With rev-vdW-DF2, we obtain for Ge$_{3}$SSe$_{5}$ (P3m1, #156) (fixed Sn$_{3}$SSe$_{5}$ cell) a mean distance to the nearest neighbour of 2.648 Å and a mean distance from the Ge site to its 6 nearest neighbours of 2.653 Å.
With PBE+D3(BJ), we obtain for CaGeF4 (P4/nmm) a lattice constant a of 4.131 Å, a lattice constant c of 9.693 Å, a density of 3.789 g/cm³ and a mean distance to the nearest neighbour of 2.132 Å.
With r2SCAN, we obtain for Zn$_{3}$CaO$_{4}$ (Amm2, #38) a mean electron mass of 0.24 electron masses.
With vdW-DF, we obtain for NbAlO$_{4}$ (P-4m2, #115) (P = 10 GPa) (remark: doubtful) a mean electron mass of 0.75 electron masses.
With MACE-MPA-0 (machine-learned potential), we obtain for Ni$_{3}$RuGe$_{2}$Si$_{2}$ (Pm, #6) (remark: without LO-TO splitting) a top optical phonon of 372 cm⁻¹.
With PBE, we obtain for Cu2PbO2 (C2/c) a volume of 16 Å³ per atom. Experiment gives Cu2PbO2 (C2/c) a volume of 15.08 Å³/atom (diffraction).
With LDA, we obtain for GaPd$_{2}$Sb (Pmn2$_{1}$, #31) (fixed Ni$_{2}$GaSb cell) a density of states within about 0.2 eV of the Fermi level of 0.217 states/eV per atom.
With r2SCAN, we obtain for Mn$_{2}$STe (P3m1, #156) (fixed Cd$_{2}$STe cell) a net moment of 2.5 μB per atom.